Computed values

HSE03 run on orthorhombic BaSnZnSb2 in Cmc21, no. 36 finished: average volume per atom = 31.7 Å3/atom
r²SCAN+SOC run on trigonal CsPbTlCl6 in P312, no. 149, +2% biaxial strain parallel to (11-20) finished: average volume per atom = 38.6 Å3/atom
r2SCAN meta-GGA run on wurtz-stannite Ag2CdSiS4 finished: average volume per atom = 22.2 Å3/atom
PET-OMat-S (machine-learned potential) run on monoclinic Sc2SiGeO7 in Cm, no. 8, -2.25% biaxial strain parallel to (001) finished: average volume per atom = 12.1 Å3/atom
HSE06 hybrid DFT run on trigonal RbNaAg2Te2 in P-3m1, no. 164 finished: average volume per atom = 30.3 Å3/atom
CAM-B3LYP run on monoclinic Ba2AgAuO4 in C2/m, no. 12 finished: average volume per atom = 18.1 Å3/atom
AM05 run on L12 TiPd3, +3% uniaxial strain parallel to [111] finished: average volume per atom = 14.6 Å3/atom; vs observed: unstrained TiPd3 (Pm-3m): volume = 13.94 Å³/atom (diffraction)
Stillinger-Weber (force field) run on Zn4SSe3 in Cm, -1.5% biaxial strain in the (001) plane finished: average volume per atom = 21.7 Å3/atom
r2SCAN meta-GGA run on monoclinic CdN6 in C2, no. 5, external pressure of 5 GPa finished: average volume per atom = 11.8 Å3/atom
DFT (PBEsol) run on TiAl5 in P6322 finished: average volume per atom = 16.0 Å3/atom
r²SCAN+SOC run on TiTaGaC in P-3m1 finished: average volume per atom = 13.9 Å3/atom
SevenNet-l3i5+D3(BJ) (machine-learned potential) run on Cs4TlCl5 in I4, -1.2% uniaxial strain along [100] finished: average volume per atom = 39.9 Å3/atom
DFT-LDA run on trigonal Ca2Al2Se5 in P-3m1, no. 164 finished: average volume per atom = 24.7 Å3/atom
r2SCAN meta-GGA run on tetragonal Li6S2Se in I4/mmm, no. 139, -0.75% biaxial strain parallel to (001) finished: average volume per atom = 16.0 Å3/atom
r2SCAN meta-GGA run on KAlS2 in I-4m2 finished: average volume per atom = 22.6 Å3/atom
r²SCAN+rVV10 run on monoclinic SrCaSc2P2O2 in Pm, no. 6 finished: average volume per atom = 22.4 Å3/atom
r2SCAN meta-GGA run on tetragonal Rb2AuBr in P4/mmm, no. 123 finished: average volume per atom = 35.0 Å3/atom
SevenNet-0 (machine-learned potential) run on tetragonal CsAgCl2 finished: average volume per atom = 33.3 Å3/atom; vs observed: CsAgCl2 (Cmcm): volume = 29.84 Å³/atom (diffraction)
HISS run on hexagonal Y2AgAuTe in P-6m2, no. 187, external pressure of 3 GPa finished: average volume per atom = 25.6 Å3/atom
DFT (PBEsol) run on ZrGe in Cmcm finished: average volume per atom = 18.3 Å3/atom
DFT-LDA run on body-centered cubic barium, +3% biaxial strain parallel to (001) finished: average volume per atom = 55.6 Å3/atom; vs observed: unstrained Ba (Im-3m): volume = 62.50 Å³/atom (5 K, diffraction)
vdW-DF2 run on tetragonal RhPd in P4/mmm, no. 123 finished: average volume per atom = 16.3 Å3/atom
rVV10 run on monoclinic C2H3AgClN in P21/m, no. 11, external pressure of 4.5 GPa finished: average volume per atom = 11.3 Å3/atom
PET-OMat-S (machine-learned potential) run on orthorhombic CaPdCu in Imma, no. 74 finished: average volume per atom = 18.2 Å3/atom